{"compound": "CrB-type SrSi", "space_group": "Cmcm", "method": "DFT-PBE", "remark": "doubtful", "average Fermi velocity [10⁵ m/s]": 3.613}
{"compound": "tetragonal HgBa2CuO4", "space_group": "P4/mmm", "method": "WC", "DOS near E_F (about ±0.4 eV) [states/eV per atom]": 0.100}
{"compound": "monoclinic MgCdSe2O8", "space_group": "C2/m", "method": "DFT-PBE", "E_f [eV/atom]": -1.1}
{"compound": "monoclinic VNbO4", "space_group": "P21", "system": "neutral O vacancy (site 3 of 4), supercell of 36 atoms", "method": "DFT-r2SCAN", "DOS near E_F (about ±0.4 eV) [states/eV per atom]": 0.286, "near-E_F spin polarization [%]": 77.16, "net spin magnetic moment per cell [Bohr magnetons]": 13.99, "maximum local spin moment [Bohr magnetons]": 1.543}
{"compound": "TaNb3Cr8", "space_group": "P3m1", "method": "DFT-r2SCAN", "DOS near E_F (about ±0.4 eV) [states/eV per atom]": 0.921, "ΔH_mix relative to TaCr2 (P63/mmc) and NbCr2 (P63/mmc) [meV atom⁻¹]": 0.158}
{"compound": "tetragonal CoAgAl2(110) surface", "space_group": "P4mm", "system": "d_slab = 4.5 Å", "method": "DFT-PBEsol", "work function Φ [eV]": 4.6}
{"compound": "rhombohedral GaAlO3", "space_group": "R3", "system": "N incorporated on the O sublattice (site 2 of 2), 1/24 substitution", "method": "DFT-PBEsol", "substitutional energy [eV]": 5.0}
{"compound": "orthorhombic WMoSe4", "space_group": "Pmma", "system": "two-dimensional crystal, number of layers: 1", "method": "r2SCAN+rVV10", "VBM depth below vacuum [eV]": 5.4}
{"compound": "GaAl5N3As3", "space_group": "P3m1", "system": "neutral N interstitial, 48-atom cell", "method": "PBE+rVV10L", "DOS near E_F (about ±0.4 eV) [states/eV per atom]": 0.145}
{"compound": "trigonal TaWS3Te", "space_group": "P3m1", "method": "rev-vdW-DF2", "remark": "doubtful", "DOS near E_F (about ±0.4 eV) [states/eV per atom]": 0.387}
{"compound": "orthorhombic NaGe3P3", "space_group": "Pmc21", "system": "S incorporated on the P sublattice (site 1 of 3), 1/12 substitution", "method": "DFT-PBEsol", "remark": "doubtful: it includes the strain energy of another functional's geometry", "substitutional energy [eV]": 0.3}
{"compound": "In2SiGeO7", "space_group": "Cm", "method": "SCAN", "remark": "doubtful: it includes the strain energy of another functional's geometry", "ΔH_mix relative to In2Si2O7 (C2/m) and In2Ge2O7 (C2/m) [meV atom⁻¹]": 4.403}
{"compound": "cubic Fe", "space_group": "Fm-3m", "method": "DFT-PBEsol", "remark": "doubtful", "atomic volume [Å^3/atom]": 10, "observed": "Fe (Im-3m): volume = 11.64 Å³/atom (10 K, diffraction)"}
{"compound": "orthorhombic Li3BS3", "space_group": "Pnma", "method": "DFT-PBEsol", "lattice constant a [Å]": 8.073, "lattice constant b [Å]": 9.956, "length of lattice vector c [Å]": 6.112, "observed": "a = 8.15, b = 10.07, c = 6.159 Å (293 K, diffraction, on the paper's own axes)"}
{"compound": "tetragonal TaRu2Al", "space_group": "P4/mmm", "method": "DFT-r2SCAN", "DOS near E_F (about ±0.2 eV) [states/eV per atom]": 0.208, "average Fermi velocity [10⁵ m/s]": 5.037}
{"compound": "cubic Al3InP4", "space_group": "P-43m", "system": "neutral In on the P site, relative to the pure elements, supercell of 32 atoms", "method": "DFT-PBEsol", "E_form [eV]": 3.9}
{"compound": "orthorhombic Si5CGe4", "space_group": "Imm2", "method": "DFT-PBEsol", "E_f [eV/atom]": 0.1}
{"compound": "Ca2SiCO6", "space_group": "R32", "system": "Mg substituting for Ca, 1 in 8", "method": "vdW-DF-cx", "remark": "doubtful: it includes the strain energy of another functional's geometry", "substitutional energy [eV]": 1.4}
{"compound": "trigonal In4Se3S", "space_group": "P3m1", "system": "neutral native Se interstitial, supercell of 32 atoms", "method": "DFT-PBEsol", "calculated energy gap between occupied and unoccupied states [eV]": 0.000}
{"compound": "orthorhombic Ga6P5As", "space_group": "Pmm2", "system": "neutral P vacancy (site 1 of 3), relative to the pure elements, supercell of 24 atoms", "method": "MS2", "remark": "doubtful: it includes the strain energy of another functional's geometry", "E_form [eV]": 3.6}
{"compound": "PtNiSi2", "space_group": "P4mm", "system": "(110) surface, 4.6 Å film", "method": "DFT (LDA)", "DOS near E_F (about ±0.2 eV) [states/eV per atom]": 0.245}
{"compound": "cubic ReTe2(001) surface", "space_group": "Pa-3", "system": "d_slab = 9.8 Å", "method": "optB88-vdW", "work function Φ [eV]": 4.7}
{"compound": "W3Mo", "space_group": "Cmmm", "system": "Cr substituting for Mo, 11.1% Cr", "method": "DFT-PBE", "lattice constant a [Å]": 3.173, "lattice constant b [Å]": 4.480, "length of lattice vector c [Å]": 8.979, "avg. dopant–NN distance (8 neighbors) [Å]": 2.721, "change in cell volume per atom [%]": -0.631}
{"compound": "monoclinic MgCdCl4", "space_group": "P2/c", "system": "two-dimensional crystal, number of layers: 1", "method": "DFT (LDA)", "VBM depth below vacuum [eV]": 8.1}